[HSE06 hybrid DFT] In2 La5 N2 Sc1 in I4/mmm, no. 139 (remark: without LO-TO splitting): highest Γ-point phonon frequency = 415 cm⁻¹
[DFT (PBEsol)] Cr1 Cu8 in I4/mmm, no. 139 (remark: without LO-TO splitting): highest Γ-point phonon frequency = 257 cm⁻¹
[DFT (PBEsol)] Cs3 K1 Li2 P2 in Pm, no. 6 (remark: without LO-TO splitting): highest Γ-point phonon frequency = 506 cm⁻¹
[DFT (PBEsol)] Sc1 Sr2 in I4/mmm, no. 139 (remark: without LO-TO splitting): highest Γ-point phonon frequency = 149 cm⁻¹
[PET-OMAD-S (machine-learned potential)] CaPdSiN in P4/nmm (remark: without LO-TO splitting): highest Γ-point phonon frequency = 990 cm⁻¹
[SG4] Nb3 Ti1 in P4/mmm, no. 123 (remark: without LO-TO splitting): highest Γ-point phonon frequency = 229 cm⁻¹
[rVV10] HfSnPt2Se8 in P2/m, -1.2% uniaxial strain along [100] (remark: without LO-TO splitting): highest Γ-point phonon frequency = 223 cm⁻¹
[DFT (PBEsol)] hexagonal perovskite BaNiO₃, ε_biax = -0.75% in the (101̄0) plane (remark: without LO-TO splitting): highest Γ-point phonon frequency = 651 cm⁻¹
[LDA+SOC] HgF in I4/mmm, at 4 GPa (remark: without LO-TO splitting): highest Γ-point phonon frequency = 349 cm⁻¹
[DFT (PBEsol)] F6 Rb1 Ta1 in Fm3̄m, no. 225 (remark: without LO-TO splitting): highest Γ-point phonon frequency = 681 cm⁻¹
[r2SCAN meta-GGA] Li6S2Se in I4/mmm, +1.5% biaxial strain in the (001) plane, other dimensions held (remark: without LO-TO splitting): highest Γ-point phonon frequency = 474 cm⁻¹
[DFT (PBEsol)] RbCdYBr5Cl in P1, +2% uniaxial strain along [001] (remark: without LO-TO splitting): highest Γ-point phonon frequency = 248 cm⁻¹
[GFN1-xTB (tight binding)] Al3 As3 Ga1 Sb1 in R3m, no. 160, -2.4% [11̄00] uniaxial strain (remark: without LO-TO splitting): highest Γ-point phonon frequency = 357 cm⁻¹
[PET-OMAD-S (machine-learned potential)] Al1 C1 V2 in R3̄m, no. 166 (remark: without LO-TO splitting): highest Γ-point phonon frequency = 721 cm⁻¹
[rVV10] 1T-TaSe₂ (remark: without LO-TO splitting): highest Γ-point phonon frequency = 251 cm⁻¹
[r2SCAN meta-GGA] Zn3Sc2Os in P4/mmm, on the lattice of Mg3Sc2Os (remark: without LO-TO splitting): highest Γ-point phonon frequency = 264 cm⁻¹
[r²SCAN+D3(BJ)] Pt1 S10 Sn2 Zr2 in P3̄m1, no. 164, under 1.5 GPa (remark: without LO-TO splitting): highest Γ-point phonon frequency = 374 cm⁻¹
[r2SCAN meta-GGA] Al1 Ga5 P4 Sb2 in Pmm2, no. 25, ε_biax = -1.5% in the (001) plane (remark: without LO-TO splitting): highest Γ-point phonon frequency = 423 cm⁻¹
[MACE-MPA-0 (machine-learned potential)] Bi4 Mg1 O8 in P1̄, no. 2 (remark: without LO-TO splitting): highest Γ-point phonon frequency = 513 cm⁻¹
[r²SCAN+rVV10] r-BN in R3m, no. 160, -1% [112̄0] uniaxial strain (remark: without LO-TO splitting): highest Γ-point phonon frequency = 1393 cm⁻¹; vs lab value: unstrained BN (rhombohedral, ABC stacking, R3m): highest zone-centre phonon = 1366 cm⁻¹ (powder, Raman spectroscopy)
[DFT-LDA] Ag1 O2 Pb1 in P4/mmm, no. 123 (remark: without LO-TO splitting): highest Γ-point phonon frequency = 569 cm⁻¹
[DFT (PBEsol)] Cu2 Ga1 In1 O4 in P2/m, no. 10 (remark: without LO-TO splitting): highest Γ-point phonon frequency = 678 cm⁻¹
[PET-MAD-S 1.6 (machine-learned potential)] C3 V4 in Cmmm, no. 65 (remark: without LO-TO splitting): highest Γ-point phonon frequency = 763 cm⁻¹
[SevenNet-0 (machine-learned potential)] Al2 Zn1 Zr1 in P4/mmm, no. 123, under 1.5 GPa (remark: without LO-TO splitting): highest Γ-point phonon frequency = 277 cm⁻¹
[r2SCAN meta-GGA] C4 Nb1 V3 in Pm3̄m, no. 221 (remark: without LO-TO splitting): highest Γ-point phonon frequency = 717 cm⁻¹
[DFT (PBEsol)] Ca1 Si1 Zn1 in Imma, no. 74 (remark: without LO-TO splitting): highest Γ-point phonon frequency = 271 cm⁻¹
[HSE06 hybrid DFT] Ag3 F1 O4 S1 in P4̄3m, no. 215, -3% [110] uniaxial strain (remark: without LO-TO splitting): highest Γ-point phonon frequency = 1095 cm⁻¹
[PET-MAD-S 1.6 (machine-learned potential)] Hf1 N4 Ti1 Zr2 in P6̄m2, no. 187 (remark: without LO-TO splitting): highest Γ-point phonon frequency = 659 cm⁻¹
[r²SCAN+D3(BJ)] Cd1 N1 S1 Y1 in R3̄m, no. 166 (remark: without LO-TO splitting): highest Γ-point phonon frequency = 347 cm⁻¹
[HSE06 hybrid DFT] L10 PdCu (remark: without LO-TO splitting): highest Γ-point phonon frequency = 209 cm⁻¹
[r2SCAN meta-GGA] Al1 Fe1 Mn2 in P4/mmm, no. 123 (remark: doubtful: it relaxed to a cell whose proportions differ from the given one's by over 8%; without LO-TO splitting): highest Γ-point phonon frequency = 337 cm⁻¹
[HSE06 hybrid DFT] Sr2AgCd in Amm2, on the lattice of Sr2AgZn (remark: without LO-TO splitting): highest Γ-point phonon frequency = 125 cm⁻¹